First-principles data

1. GaAl5N3P3 [P1, No. 1]: LDA volume per atom 14.5 Å^3/atom
2. francisite (Cu3BiSe2O8Cl), point defect Cu_Se^{×}, 30-atom simulation cell, with respect to the elemental phases: SCAN (remark: doubtful: it includes the strain energy of another functional's geometry) energy of formation 3.29 eV
3. alpha-GeSe [Pnma, No. 62], two-dimensional crystal, layer count 3: rev-vdW-DF2 E_vac − E_VBM 4.71 eV [experimental value: GeSe (orthorhombic layered, Pnma): ionisation energy = 5.48 eV (XPS)]
4. Al2AsSb [P-4m2, No. 115], (1 0 0) facet, d_slab = 14.8 Å: revTPSS E_vac − E_CBM 4.42 eV
5. PdNiAl3 [P3m1, No. 156], (11-20) facet, d_slab = 4.1 Å: LDA γ_surf 1.75 J m-2
6. W2GeSi3 [Amm2]: PET-MAD-S 1.6 (machine-learned potential) Voigt–Reuss–Hill shear modulus 163.6 GPa, VRH-averaged elastic modulus E 383.0 GPa
7. InGaS2 [P-3m1, No. 164], two-dimensional crystal, layer count 3: PBE+D3 (remark: doubtful) E_vac − E_CBM 4.76 eV
8. D023 ZrAl3 [I4/mmm, No. 139], point defect Zr_Al^{×} (site 2 of 3), 32-atom simulation cell, Zr-rich chemical potentials: r2SCAN (remark: doubtful: it includes the strain energy of another functional's geometry) energy of formation 0.27 eV
9. CaC2-I [I4/mmm, No. 139], (1 1 0) facet, d_slab = 13.5 Å: SevenNet-l3i5 (machine-learned potential) γ_surf 0.33 J m-2
10. rock-salt TaC [Fm-3m, No. 225], (1 1 0) facet, d_slab = 6.3 Å: PBEsol (remark: doubtful: it includes the strain energy of another functional's geometry) γ_surf 3.61 J m-2 [experimental value: TaC (phase not stated): mean surface energy = 1.29 J/m² (1373 K)]
11. InAl3 [Cmmm, No. 65]: PET-OMat-S (machine-learned potential) volume per atom 19.3 Å^3/atom
12. Fe2CoPd [P4/mmm, No. 123], (1 1 0) facet, d_slab = 5.7 Å: MACE-MPA-0 (machine-learned potential) γ_surf 1.79 J m-2
13. β-HGaO2, point defect Mg_Ga, 1 out of 8: r2SCAN cell parameter a 2.977 angstrom, unit cell dimension b 4.387 angstrom, lattice constant c 4.891 angstrom, mean distance between the dopant and its 6 nearest neighbours 2.062 angstrom, change in average atomic volume 1.173 %
14. TaW2 [P-3m1, No. 164], (10-10) facet, d_slab = 11.8 Å: PBE mean nearest-neighbor separation 2.667 angstrom, geometric slab thickness excluding atomic radii 10.12 angstrom, minimum interatomic distance 2.552 angstrom
15. rock-salt HfN [Fm-3m], S substituting for N, 1 in 16: PBEsol substitutional energy 2.99 eV
16. GeBi2Sb2Te7 [P3m1, No. 156], point defect V_Sb^{×} (site 1 of 2), calculated in a cell of 36 atoms: rVV10 mean radial displacement of the defect's first coordination shell (positive outward) -0.040 angstrom, largest displacement of a host atom 0.135 angstrom